Relaxed structures from a DFT study of InSb (F-43m) with Mg on 3.12% of the In sites (4.5×10²⁰ cm⁻³); periodic array of neutral dopants, at the undoped r2SCAN+rVV10 lattice

They can include metastable forms, forms that only their symmetry keeps from distorting, and reference structures, such as a clean host or a free molecule. Many lattices were held, and may come from another functional.

A doped cell (31 In, 1 Mg and 32 Sb atoms), relaxed in r2SCAN on the undoped crystal's lattice:
64
Lattice="13.0415 0 0 0 13.0415 0 0 0 13.0415" pbc="T T T"
In 3.248 3.245 0.033
In 6.521 6.52 -0.001
In 9.795 9.793 0.034
Sb 1.605 1.604 1.606
Sb 8.165 1.626 1.626
Sb 4.896 4.891 1.629
Sb 11.414 4.875 1.626
Sb 8.148 8.146 1.63
Sb 1.629 8.161 1.628
Sb 4.88 11.413 1.628
Sb 11.437 11.434 1.605
In 3.249 0.033 3.246
In 0.032 3.247 3.247
In 13.009 9.791 3.247
In 9.793 13.006 3.247
In 6.528 3.253 3.252
In 3.258 6.522 3.253
In 9.788 6.514 3.252
In 6.517 9.785 3.254
Sb 4.897 1.629 4.892
Sb 11.413 1.626 4.875
Sb 1.633 4.892 4.892
Sb 8.155 4.887 4.886
Sb 11.412 8.144 4.892
Sb 4.89 8.15 4.889
Sb 1.63 11.411 4.875
Sb 8.149 11.407 4.894
In 6.523 0 6.52
In 3.256 3.252 6.523
In 9.789 3.252 6.514
In 0.002 6.518 6.52
In 6.525 6.519 6.519
In 3.255 9.786 6.516
In 9.79 9.784 6.524
In 0.001 13.04 6.517
Sb 8.15 1.629 8.147
Sb 4.891 4.888 8.15
Sb 11.413 4.891 8.145
Sb 1.631 8.145 8.146
Sb 4.896 11.411 8.146
Sb 1.628 1.626 8.161
Sb 8.153 8.152 8.152
Sb 11.416 11.412 8.162
In 9.796 0.031 9.792
In 13.009 3.245 9.793
In 6.518 3.253 9.784
In 3.257 6.514 9.786
In 9.79 6.524 9.784
In 0.035 9.792 9.794
In 6.525 9.785 9.787
In 3.248 13.007 9.793
Sb 4.878 1.627 11.412
Sb 11.436 1.604 11.436
Sb 1.63 4.875 11.411
Sb 8.148 4.894 11.408
Sb 4.894 8.146 11.412
Sb 11.414 8.162 11.414
Sb 1.608 11.433 11.435
Sb 8.165 11.411 11.412
In 9.793 3.246 13.007
In 0.003 6.518 13.039
In 3.249 9.793 13.01
Mg 0.002 13.039 13.038
In 6.521 13.04 13.038
